RhMg in R-3m; PET-OMAD-S (machine-learned potential); mean atomic volume: 14.6 Å^3/atom [measured: RhMg (Pm-3m): volume = 14.88 Å³/atom (diffraction)]
ordered W0.5Mo0.5S2 in P-6m2, #187; rVV10; mean atomic volume: 18.6 Å^3/atom